compound  space group  system  theory  remark  atomic volume [A^3/atom]  lab value
trigonal NiCo<sub>2</sub>Si<sub>6</sub>  P-3m1  -  optB88-vdW  -  13  -
monoclinic YSc<sub>3</sub>B<sub>2</sub>N<sub>6</sub>  Cm  -  DFT (PBEsol)  -  14  -
InGa3Sb3As  P3m1  -  DFT-LDA  -  28  -
cubic tetramanganese nitride  Pm-3m  -  DFT (PBEsol)  doubtful  10  volume 11.57 Å³/atom (diffraction)
tetragonal Ru<sub>3</sub>W<sub>4</sub>Ta  P4/mmm  -  DFT (r2SCAN)  -  15  -
rhombohedral lanthanum scandate  R-3c  P = 6 GPa  DFT-LDA  -  12  LaScO3 (Pnma) at ambient pressure: volume 13.31 Å³/atom (diffraction)
gamma-gallium selenide  R3m  biaxial ε<sub>∥</sub> = +1.5%, (0001) plane  rVV10  -  26  unstrained GaSe (P63/mmc): volume 24.13 Å³/atom (diffraction)
cubic zinc oxide  F-43m  biaxial ε<sub>∥</sub> = -0.5%, (111) plane  PET-OMat-S (machine-learned potential)  -  12  unstrained ZnO (P63mc): volume 11.90 Å³/atom (293 K, diffraction)
rhombohedral CoFe<sub>2</sub>Mn  R-3m  -  MACE-MPA-0 (machine-learned potential)  -  11  -
tetragonal CPb<sub>3</sub>  P-4m2  -  DFT (PBE)  -  29  -
tetragonal MoHfSr<sub>3</sub>O<sub>7</sub>  I4mm  -  MACE-MPA-0 (machine-learned potential)  -  15  -
monoclinic BiSbS<sub>3</sub>  C2  -  CHGNet 0.3.0 (machine-learned potential)  doubtful: it relaxed to a cell whose proportions differ from the given one's by over 8%  26  -
tetragonal tantalum phosphide  I4<sub>1</sub>md  -  DFT (PBEsol)  -  15  -
orthorhombic MoNb  Cmmm  -  LAK  -  18  -
delafossite CuScO2  R-3m  -  DFT (r2SCAN)  -  13  volume 12.75 Å³/atom (diffraction)
hexagonal CuCo  P-6m2  -  EAM (force field)  -  11  -
CsPbIBr2  P4/mmm  -  PBE+D3  -  45  -
W4Mo  Fmmm  -1.5% biaxial strain in the (100) plane  PET-MAD-S 1.6 (machine-learned potential)  -  16  -
γ′-Fe<sub>4</sub>C  Pm-3m  -  MACE-MPA-0 (machine-learned potential)  -  11  -
Na3Ag2F5  I4/mmm  -  DFT (PBEsol)  -  13  -
trigonal AlGa<sub>2</sub>AsSb<sub>2</sub>  P3m1  -  PET-OMat-S (machine-learned potential)  -  28  -
orthorhombic MoWN<sub>2</sub>  Pmm2  biaxial ε<sub>∥</sub> = +1.5%, (010) plane  DFT (PBE)  -  11  -
hexagonal TlMo<sub>3</sub>Te<sub>3</sub>  P6<sub>3</sub>/m  -1.5% uniaxial deformation along [11-20]  PET-OMat-S (machine-learned potential)  -  27  unstrained TlMo3Te3 (P63/m): volume 25.20 Å³/atom (diffraction)
tetragonal Au<sub>4</sub>Rb<sub>3</sub>Cs  P4/mmm  P4/mmm ordering, 50% unlike pairs  DFT-LDA  -  31  -